Simulation summary

Q: What does PET-MAD-S 1.6 (machine-learned potential) give for rhombohedral GaInAsSb in R3m?
A: The cell volume per atom is 28.6 Å^3/atom.

Task: estimate the MACE-MPA-0 (machine-learned potential) result for hexagonal Nb4Sb2O in P-6m2 (remark: doubtful: it relaxed to a cell whose proportions differ from the given one's by over 8%).
Answer: cell volume per atom 19.1 Å^3/atom

Q: What does PET-MAD-S 1.6 (machine-learned potential) give for CdHg4Se5 in I-4m2?
A: The cell volume per atom is 29.6 Å^3/atom.

Q: What does PET-OMat-S (machine-learned potential) give for CdHfSi2O7 in C2?
A: The cell volume per atom is 12.6 Å^3/atom.

Task: estimate the PET-MAD-S 1.6 (machine-learned potential) result for trigonal ZnSiN2 in P3m1 (+2% (11-20) biaxial strain).
Answer: cell volume per atom 10.7 Å^3/atom

Task: estimate the PBEsol result for tetragonal Ba2ZrSnO6 in P4/mmm (+2.4% (001) biaxial strain).
Answer: cell volume per atom 14.8 Å^3/atom

Q: What does PBE+D3(BJ) give for monoclinic InGaSSe in Cm?
A: The cell volume per atom is 23.2 Å^3/atom.

Q: What does PW91 give for CuAu-ordered Ga2AsP (-4.5% (001) biaxial strain)?
A: The cell volume per atom is 21.0 Å^3/atom.

Q: What does PET-MAD-S 1.6 (machine-learned potential) give for LaPbAlNbO6 in F-43m (-4.5% biaxial strain in the (001) plane)?
A: The cell volume per atom is 11.5 Å^3/atom.

Q: What does AM05 give for trigonal YAlBN3 in P3m1?
A: The cell volume per atom is 11.1 Å^3/atom.

Q: What does PBE give for In5AlP6 in P-4m2 (+1.2% uniaxial strain along [001])?
A: The cell volume per atom is 25.5 Å^3/atom.

Q: What does PBE give for monoclinic PtCu2 in C2/m?
A: The cell volume per atom is 13.3 Å^3/atom.

Task: estimate the PBE+U result for trigonal Cs2AuScCl6 in P-3m1.
Answer: cell volume per atom 31.7 Å^3/atom

Task: estimate the PBE result for monoclinic SnSi2 in Cm.
Answer: cell volume per atom 25.0 Å^3/atom

Task: estimate the PBE result for tetragonal IrAl6 in I4/mmm.
Answer: cell volume per atom 15.9 Å^3/atom

Task: estimate the PET-OMat-S (machine-learned potential) result for rock-salt SnSe (+1.2% (110) biaxial strain).
Answer: cell volume per atom 28.2 Å^3/atom
When unstrained SnSe (Fm-3m) is measured, the volume is 27.27 Å³/atom (diffraction).

Q: What does MACE-MPA-0+D3(BJ) (machine-learned potential) give for monoclinic GeSi5N8 in Pm (-1% (001) biaxial strain)?
A: The cell volume per atom is 10.6 Å^3/atom.

Task: estimate the PBE result for hexagonal BaAu5 in P6/mmm.
Answer: cell volume per atom 22.8 Å^3/atom
As measured, it has a volume of 21.23 Å³/atom (diffraction).

Q: What does PBEsol give for orthorhombic RuCo2TiSi8 in Pmmm?
A: The cell volume per atom is 13.6 Å^3/atom.

Q: What does LDA give for Ga2SeTe2 in R-3m?
A: The cell volume per atom is 23.8 Å^3/atom.

Task: estimate the PBEsol result for monoclinic InYAl2N4 in Cm.
Answer: cell volume per atom 13.4 Å^3/atom

Q: What does PBE give for rhombohedral InAg3O2 in R-3m?
A: The cell volume per atom is 20.0 Å^3/atom.

Task: estimate the revPBE+D3(BJ) result for rhombohedral Sb in R-3m (-1% biaxial strain in the (0001) plane).
Answer: cell volume per atom 28.7 Å^3/atom
As measured, unstrained Sb (R-3m) has a volume of 30.20 Å³/atom (diffraction).

Q: What does PBE+D3(BJ) give for hexagonal InGaSeTe in P-6m2 (+3.6% [11-20] uniaxial strain)?
A: The cell volume per atom is 30.1 Å^3/atom.

Q: What does r2SCAN give for cubic SrCaHfNbO6 in F-43m?
A: The cell volume per atom is 13.3 Å^3/atom.

Q: What does LDA give for tetragonal CaSrMn2O6 in P4/mmm (remark: not the ground state)?
A: The cell volume per atom is 10.3 Å^3/atom.

Q: What does PBEsol give for fcc Co?
A: The cell volume per atom is 10.5 Å^3/atom.
When it is measured, the volume is 11.17 Å³/atom (diffraction).

Task: estimate the r2SCAN result for rhombohedral LaBiAl2O6 in R32.
Answer: cell volume per atom 10.8 Å^3/atom

Task: estimate the MACE-MPA-0 (machine-learned potential) result for monoclinic SrHfSb6 in Cm (at 1.5 GPa).
Answer: cell volume per atom 27.5 Å^3/atom

Task: estimate the Stillinger-Weber (force field) result for tetragonal Hg4S2TeSe in P-4m2 (+3.6% (110) biaxial strain).
Answer: cell volume per atom 28.5 Å^3/atom

Q: What does PBEsol give for tetragonal Li2SrSnS4 in I-42m (-1.2% [100] uniaxial strain)?
A: The cell volume per atom is 21.5 Å^3/atom.
Experiment gives unstrained Li2SrSnS4 (I-42m) a volume of 21.94 Å³/atom (296 K, diffraction).

Task: estimate the r2SCAN result for trigonal VBGe2 in P3m1.
Answer: cell volume per atom 15.2 Å^3/atom